First-principles data

1. SnSb7 (tin antimonide) in R3m, +1% strain applied along the [11-20] axis: SCAN cell volume per atom 29.4 Å3/atom
2. CoPd intermetallic in P-6m2: GGA-PBE formation energy from the elements 0.11 eV per atom
3. MgO6Si2Zn in R3: rigid-ion Morse (force field) (remark: without LO-TO splitting) ω_max(Γ) 920 1/cm
4. Ca2TiRuO6 in P4/mmm: HSE total magnetic moment per atom 0.20 μB/atom
5. PbSiGe2 in P3m1, +0.75% biaxial strain in the (0001) plane: GGA-PBE cell volume per atom 27.4 Å3/atom
6. GeSb4SnTe8, sheet, uniaxially strained by +2% along a shortest lattice vector: PET-MAD-S 1.6 (machine-learned potential) energy difference ΔE with respect to the unstrained lattice 1.769 meV/atom, in-plane uniaxial stress (+ tensile, − compressive) 1.228 N/m
7. BaSrTi2O6 (barium strontium titanium oxide) in Fm-3m: GGA-PBEsol lattice parameter a 7.876 Å, volumetric mass density 5.665 g/cc, average nearest-neighbour interatomic distance 2.132 Å, shortest Sr–X distance (X in the first shell) 2.785 Å, maximum distance from Sr to its first-shell neighbors 2.785 Å
8. FePt2Ni in P4/mmm: MACE-MPA-0 (machine-learned potential) (remark: not the ground state) C44 113.9 GPa, ν_VRH 0.316, longitudinal wave speed c_L in a polycrystal 4.720 km/s, transverse acoustic velocity v_T in polycrystalline form 2.449 km/s, Debye temperature from elastic constants 340.3 K
9. YScInN3 (yttrium scandium indium nitride) in C2/m: WC electron effective mass 0.39 m_e
10. GeO6Ti2 in C2: MACE-MPA-0+D3(BJ) (machine-learned potential) formation energy from the elements -2.68 eV per atom
11. IrMoO5 (iridium molybdenum oxide) in Amm2: GGA-PBEsol maximum distance from O to its first-shell neighbors 2.051 Å
12. marcasite-type RuP2 in Pnnm: GGA-PBEsol volumetric mass density 6.318 g/cc, average nearest-neighbour interatomic distance 2.270 Å, lattice parameter a 5.102 Å, lattice parameter b 5.869 Å, lattice parameter c 2.862 Å, mean P-site bond distance (CN = 6) 2.503 Å [measured: density = 6.261 g/cm³ (x-ray), a = 5.117, b = 5.891, c = 2.871 Å (diffraction, on the paper's own axes)]
13. PtSe2, sheet, +1.2% biaxial strain in its plane: GGA-PBE ionization energy 5.70 eV
14. OPTa in P2_1/c: GGA-PBEsol volumetric mass density 9.029 g/cc, average nearest-neighbour interatomic distance 2.178 Å, lattice parameter a 6.003 Å, lattice parameter b 5.630 Å, lattice parameter c 5.024 Å, angle between the a and c axes of the conventional cell 99.12 deg
15. EuAl7Ge3 (europium aluminum germanide) in R-3c: PBE+U highest spin magnetic moment among all atomic sites 6.730 μ_B
16. SnPtS4 (tin platinum sulfide) in P2/m: HSE06@PBE (remark: doubtful: the step to a band edge, which was taken from another method's bands, may not hold here) computed energy band gap 1.33 eV
17. MoRe3 intermetallic in Pmm2: MACE-MPA-0 (machine-learned potential) cell volume per atom 15.4 Å3/atom
18. SSeSn, sheet, lattice fixed to that of WSSe: GGA-PBEsol (remark: doubtful) vacuum work function 5.39 eV
19. MnFe2Ge in Fm-3m: AM05 (remark: not the ground state) mean density of states in a window of roughly ±0.2 eV centred on E_F 1.052 states/eV per atom, mean Fermi velocity ⟨v_F⟩ 1.397 10⁵ m/s, near-E_F spin polarization 91.88 %, highest spin magnetic moment among all atomic sites 2.656 μ_B
20. ordered Ge0.25Si0.75O2 in Immm, under biaxial strain of +1.5% in the (010) plane: r²SCAN lowest zone-centre optic mode frequency (negative when imaginary) 223.2 1/cm
21. HfO8Si2Sn in P2: r²SCAN formation energy from the elements -2.71 eV per atom
22. Ti3InO6 (titanium indium oxide) in R3: GGA-PBEsol lattice parameter a 5.204 Å, lattice parameter c 14.04 Å, volumetric mass density 5.361 g/cc, average nearest-neighbour interatomic distance 2.001 Å
23. AsIPbSr in Pmm2: PBE+D3(BJ) cell volume per atom 45.3 Å3/atom
24. CdPbSeTe in R3m, under 8 GPa: HSE computed minimum direct band gap 1.333 eV
25. InGa2N3 (indium gallium nitride) in Cm, under biaxial strain of +1% in the (100) plane: GFN1-xTB (tight binding) energy difference ΔE with respect to the unstrained lattice 1.641 meV/atom, mean in-plane stress σ_∥ (positive = tensile) 1.801 GPa
26. otavite (CdCO3) in R-3c: GGA-PBE lattice parameter a 5.013 Å, lattice parameter c 16.63 Å, volumetric mass density 4.746 g/cc, average nearest-neighbour interatomic distance 1.507 Å [measured: a = 4.912, c = 16.199 Å (otavite), density = 5.03 g/cm³ (otavite, calculated from X-ray cell)]
27. wurtzite InP in P6_3mc, under biaxial strain of -1% in the (11-20) plane: GFN1-xTB (tight binding) energy difference ΔE with respect to the unstrained lattice 1.914 meV/atom, mean in-plane stress σ_∥ (positive = tensile) -1.147 GPa
28. CrCuOS in Pm, under +2.4% shear between [010] and [100]: GGA-PBE highest spin magnetic moment among all atomic sites 2.999 μ_B
29. AsGa3Sb2 in Imm2, -0.5% strain applied along the [010] axis: GGA-PBE cell volume per atom 27.8 Å3/atom
30. Pb2FeSe2Te in P3m1: vdW-DF-cx cell volume per atom 26.4 Å3/atom
31. LaScNb2O8 in I-4: AM05 formation energy from the elements -3.19 eV per atom
32. KCO2 in C2/m: DFT-LDA computed energy band gap 3.32 eV